C13H9BrO (P-1): theory against experiment

Volume
- calculated, r²SCAN+rVV10: 10.45 Å³/atom
- lab: 10.97 Å³/atom (100 K, diffraction)